Task: estimate the DFT-r2SCAN result for Co4PtAl5 in P4/mmm (-1.6% biaxial strain in the (001) plane).
Answer: a-axis length 2.759 Å, unit cell dimension c 15.35 Å, density ρ 8.040 g/cm3, mean nearest-neighbor separation 2.459 Å, shortest Pt–X distance (X in the first shell) 2.683 Å and first-shell Pt bond distance (max.) 2.759 Å

Q: What does DFT-r2SCAN give for ZnMnS2 in P3m1 (non-spin-polarized)?
A: The a-axis length is 3.658 Å, the unit cell dimension c is 6.036 Å, the density ρ is 4.379 g/cm3 and the mean nearest-neighbor separation is 2.224 Å.

Task: estimate the DFT-r2SCAN result for C40 CrSi2.
Answer: a-axis length 4.366 Å, unit cell dimension c 6.316 Å, density ρ 5.167 g/cm3 and mean nearest-neighbor separation 2.453 Å
In experiments on CrSi2 (P6222), a = 4.431, c = 6.371 Å (hexagonal) and the density is 4.98 g/cm³ (300 K).

Q: What does DFT-r2SCAN give for Sn4AgCo2 in R-3m?
A: The a-axis length is 4.172 Å, the unit cell dimension c is 27.23 Å, the density ρ is 8.503 g/cm3 and the mean nearest-neighbor separation is 2.618 Å.

Task: estimate the DFT-PBEsol result for dhcp Co (ferromagnetic configuration).
Answer: a-axis length 2.453 Å, unit cell dimension c 7.946 Å, density ρ 9.452 g/cm3 and mean nearest-neighbor separation 2.440 Å
Measurements on Co (α, hcp, P63/mmc) find a density of 8.9 g/cm³ (293 K).

Q: What does DFT-PBEsol give for Pd2Si in Fm-3m?
A: The a-axis length is 5.658 Å, the density ρ is 8.836 g/cm3 and the mean nearest-neighbor separation is 2.450 Å.
When Pd2Si (hexagonal, large cell, P-62m) is measured, the density is 9.46 g/cm³.

Task: estimate the DFT-r2SCAN result for Zr2Al4C5 in R-3m (biaxially strained by +1.5% in the (10-10) plane).
Answer: a-axis length 3.335 Å, unit cell dimension c 41.62 Å, density ρ 4.308 g/cm3, mean nearest-neighbor separation 2.099 Å, shortest Zr–X distance (X in the first shell) 2.359 Å and first-shell Zr bond distance (max.) 2.410 Å

Task: estimate the DFT-r2SCAN result for BiSc5Se4 in Immm.
Answer: a-axis length 3.942 Å, unit cell dimension b 5.600 Å, unit cell dimension c 19.68 Å, density ρ 5.730 g/cm3 and mean nearest-neighbor separation 2.739 Å

Task: estimate the DFT-r2SCAN result for TiB in Pnma (-2.4% biaxial strain in the (010) plane).
Answer: a-axis length 5.958 Å, unit cell dimension b 3.068 Å, unit cell dimension c 4.447 Å, density ρ 4.795 g/cm3, mean nearest-neighbor separation 2.065 Å and shortest Ti–X distance (X in the first shell) 2.308 Å
As measured, TiB (Pnma) has a = 6.12, b = 3.06, c = 4.56 Å (diffraction, on the paper's own axes). As measured, unstrained TiB (Pnma) has a density of 4.57 g/cm³.

Task: estimate the DFT-r2SCAN result for Al6NiIrRu4 in P4mm.
Answer: a-axis length 2.980 Å, unit cell dimension c 17.64 Å, density ρ 8.663 g/cm3 and mean nearest-neighbor separation 2.558 Å

Task: estimate the DFT-r2SCAN result for Sn4AuPt2 in R-3m (biaxially strained by +2% in the (0001) plane).
Answer: a-axis length 4.489 Å, unit cell dimension c 27.33 Å, density ρ 11.09 g/cm3, mean nearest-neighbor separation 2.779 Å, shortest Sn–X distance (X in the first shell) 2.732 Å and first-shell Sn bond distance (max.) 2.979 Å

Q: What does DFT-PBEsol give for Pd2AsTe3 in P-3m1?
A: The a-axis length is 7.971 Å, the unit cell dimension c is 4.892 Å, the density ρ is 8.272 g/cm3 and the mean nearest-neighbor separation is 2.627 Å.